DFT results

a learned potential, on a structure that the potential relaxed and DFT didn't gives ScBC2 (No. 55) a volume by a learned potential, on a structure that it relaxed and DFT didn't of 8.76 Å³ per atom, a formation energy by a learned potential, on a structure that it relaxed and DFT didn't of -0.288 eV per atom and an energy above rivals by a learned potential, on a structure that it relaxed and DFT didn't of 228 meV per atom.
a learned potential, on a structure that the potential relaxed and DFT didn't gives SrSiN2 (No. 46) a volume by a learned potential, on a structure that it relaxed and DFT didn't of 13.11 Å³ per atom, a formation energy by a learned potential, on a structure that it relaxed and DFT didn't of -1.241 eV per atom and an energy above rivals by a learned potential, on a structure that it relaxed and DFT didn't of 103 meV per atom. Measurements on SrSiN2 (P21/c) find a volume of 13.81 Å³/atom (diffraction).
a learned potential, on a structure that the potential relaxed and DFT didn't predicts that the manganese molybdenum nitride Mn3MoN4 (No. 215) has a volume by a learned potential, on a structure that it relaxed and DFT didn't of 12.94 Å³ per atom, a formation energy by a learned potential, on a structure that it relaxed and DFT didn't of -0.337 eV per atom and an energy above rivals by a learned potential, on a structure that it relaxed and DFT didn't of 84 meV per atom.
a learned potential, on a structure that the potential relaxed and DFT didn't gives the magnesium nickel germanide MgNiGe (No. 91) a volume by a learned potential, on a structure that it relaxed and DFT didn't of 14.75 Å³ per atom, a formation energy by a learned potential, on a structure that it relaxed and DFT didn't of -0.297 eV per atom and an energy above rivals by a learned potential, on a structure that it relaxed and DFT didn't of 78 meV per atom. Experiment gives MgNiGe (Pnma) a volume of 15.25 Å³/atom (293 K, diffraction).
a learned potential, on a structure that the potential relaxed and DFT didn't predicts that the scandium rhodium silicide Sc3Rh3Si (No. 148) has a volume by a learned potential, on a structure that it relaxed and DFT didn't of 16.00 Å³ per atom, a formation energy by a learned potential, on a structure that it relaxed and DFT didn't of -0.888 eV per atom and an energy above rivals by a learned potential, on a structure that it relaxed and DFT didn't of 206 meV per atom.
a learned potential, on a structure that the potential relaxed and DFT didn't predicts that Li5Be2N3 (R3m) has a volume by a learned potential, on a structure that it relaxed and DFT didn't of 9.91 Å³ per atom, a formation energy by a learned potential, on a structure that it relaxed and DFT didn't of -0.683 eV per atom and an energy above rivals by a learned potential, on a structure that it relaxed and DFT didn't of 97 meV per atom.
a learned potential, on a structure that the potential relaxed and DFT didn't gives OsTcP3O12 (No. 148) a volume by a learned potential, on a structure that it relaxed and DFT didn't of 12.86 Å³ per atom, a formation energy by a learned potential, on a structure that it relaxed and DFT didn't of -1.943 eV per atom and an energy above rivals by a learned potential, on a structure that it relaxed and DFT didn't of 14 meV per atom.
a learned potential, on a structure that the potential relaxed and DFT didn't gives the Hf-Pt-Be compound HfPt2Be (No. 63) a volume by a learned potential, on a structure that it relaxed and DFT didn't of 14.34 Å³ per atom, a formation energy by a learned potential, on a structure that it relaxed and DFT didn't of -1.029 eV per atom and an energy above rivals by a learned potential, on a structure that it relaxed and DFT didn't of -71 meV per atom.
a learned potential, on a structure that the potential relaxed and DFT didn't predicts that the Ba-Bi compound Ba2Bi (No. 139) has a volume by a learned potential, on a structure that it relaxed and DFT didn't of 47.94 Å³ per atom, a formation energy by a learned potential, on a structure that it relaxed and DFT didn't of -0.763 eV per atom and an energy above rivals by a learned potential, on a structure that it relaxed and DFT didn't of 190 meV per atom.
a learned potential, on a structure that the potential relaxed and DFT didn't predicts that Be2NbBN4 (No. 7) has a volume by a learned potential, on a structure that it relaxed and DFT didn't of 8.43 Å³ per atom, a formation energy by a learned potential, on a structure that it relaxed and DFT didn't of -0.949 eV per atom and an energy above rivals by a learned potential, on a structure that it relaxed and DFT didn't of 225 meV per atom.
a learned potential, on a structure that the potential relaxed and DFT didn't gives Na5LiSi2O7 (No. 1) a volume by a learned potential, on a structure that it relaxed and DFT didn't of 12.06 Å³ per atom, a formation energy by a learned potential, on a structure that it relaxed and DFT didn't of -2.489 eV per atom and an energy above rivals by a learned potential, on a structure that it relaxed and DFT didn't of 61 meV per atom.
a learned potential, on a structure that the potential relaxed and DFT didn't gives KGdAg4 (F-43m) a volume by a learned potential, on a structure that it relaxed and DFT didn't of 22.00 Å³ per atom, a formation energy by a learned potential, on a structure that it relaxed and DFT didn't of 0.096 eV per atom and an energy above rivals by a learned potential, on a structure that it relaxed and DFT didn't of 231 meV per atom.
a learned potential, on a structure that the potential relaxed and DFT didn't gives CaSiN2 (I-42d) a volume by a learned potential, on a structure that it relaxed and DFT didn't of 11.91 Å³ per atom, a formation energy by a learned potential, on a structure that it relaxed and DFT didn't of -1.372 eV per atom and an energy above rivals by a learned potential, on a structure that it relaxed and DFT didn't of -54 meV per atom. As measured, CaSiN2 (Pbca) has a volume of 12.11 Å³/atom (150 K, diffraction).
a learned potential, on a structure that the potential relaxed and DFT didn't predicts that the Sc-Co-Ni-Al compound Sc6Co6Ni16Al (No. 225) has a volume by a learned potential, on a structure that it relaxed and DFT didn't of 12.88 Å³ per atom, a formation energy by a learned potential, on a structure that it relaxed and DFT didn't of -0.349 eV per atom and an energy above rivals by a learned potential, on a structure that it relaxed and DFT didn't of 36 meV per atom.
a learned potential, on a structure that the potential relaxed and DFT didn't predicts that the Zr-Co-Cu compound ZrCoCu4 (No. 216) has a volume by a learned potential, on a structure that it relaxed and DFT didn't of 13.15 Å³ per atom, a formation energy by a learned potential, on a structure that it relaxed and DFT didn't of -0.045 eV per atom and an energy above rivals by a learned potential, on a structure that it relaxed and DFT didn't of 91 meV per atom.
a learned potential, on a structure that the potential relaxed and DFT didn't predicts that the calcium iron oxide CaFe7O12 (No. 204) has a volume by a learned potential, on a structure that it relaxed and DFT didn't of 10.07 Å³ per atom, a formation energy by a learned potential, on a structure that it relaxed and DFT didn't of -1.768 eV per atom and an energy above rivals by a learned potential, on a structure that it relaxed and DFT didn't of 114 meV per atom.
a learned potential, on a structure that the potential relaxed and DFT didn't gives the Ni-Ga compound Ni2Ga (No. 71) a volume by a learned potential, on a structure that it relaxed and DFT didn't of 11.51 Å³ per atom, a formation energy by a learned potential, on a structure that it relaxed and DFT didn't of -0.333 eV per atom and an energy above rivals by a learned potential, on a structure that it relaxed and DFT didn't of 74 meV per atom.
a learned potential, on a structure that the potential relaxed and DFT didn't predicts that MnAs2Se4 (C2/m) has a volume by a learned potential, on a structure that it relaxed and DFT didn't of 23.87 Å³ per atom, a formation energy by a learned potential, on a structure that it relaxed and DFT didn't of -0.298 eV per atom and an energy above rivals by a learned potential, on a structure that it relaxed and DFT didn't of 75 meV per atom.
a learned potential, on a structure that the potential relaxed and DFT didn't predicts that the magnesium cobalt germanide MgCoGe2 (No. 63) has a volume by a learned potential, on a structure that it relaxed and DFT didn't of 15.15 Å³ per atom, a formation energy by a learned potential, on a structure that it relaxed and DFT didn't of -0.209 eV per atom and an energy above rivals by a learned potential, on a structure that it relaxed and DFT didn't of 49 meV per atom.
a learned potential, on a structure that the potential relaxed and DFT didn't predicts that the rhodium beryllium silicide Rh3Be3Si (No. 148) has a volume by a learned potential, on a structure that it relaxed and DFT didn't of 10.73 Å³ per atom, a formation energy by a learned potential, on a structure that it relaxed and DFT didn't of -0.634 eV per atom and an energy above rivals by a learned potential, on a structure that it relaxed and DFT didn't of 114 meV per atom.
a learned potential, on a structure that the potential relaxed and DFT didn't predicts that MnSb2S4 (No. 11) has a volume by a learned potential, on a structure that it relaxed and DFT didn't of 22.44 Å³ per atom, a formation energy by a learned potential, on a structure that it relaxed and DFT didn't of -0.473 eV per atom and an energy above rivals by a learned potential, on a structure that it relaxed and DFT didn't of 79 meV per atom. In the lab, MnSb2S4 (Pnma) shows a volume of 22.45 Å³/atom (diffraction).
a learned potential, on a structure that the potential relaxed and DFT didn't gives Li4SbO5 (No. 1) a volume by a learned potential, on a structure that it relaxed and DFT didn't of 9.54 Å³ per atom, a formation energy by a learned potential, on a structure that it relaxed and DFT didn't of -1.957 eV per atom and an energy above rivals by a learned potential, on a structure that it relaxed and DFT didn't of 73 meV per atom.
a learned potential, on a structure that the potential relaxed and DFT didn't gives Li2MgC2O6 (No. 2) a volume by a learned potential, on a structure that it relaxed and DFT didn't of 9.19 Å³ per atom, a formation energy by a learned potential, on a structure that it relaxed and DFT didn't of -2.206 eV per atom and an energy above rivals by a learned potential, on a structure that it relaxed and DFT didn't of 15 meV per atom.
a learned potential, on a structure that the potential relaxed and DFT didn't gives the lithium gold oxide Li3AuO (No. 221) a volume by a learned potential, on a structure that it relaxed and DFT didn't of 11.91 Å³ per atom, a formation energy by a learned potential, on a structure that it relaxed and DFT didn't of -1.242 eV per atom and an energy above rivals by a learned potential, on a structure that it relaxed and DFT didn't of 191 meV per atom.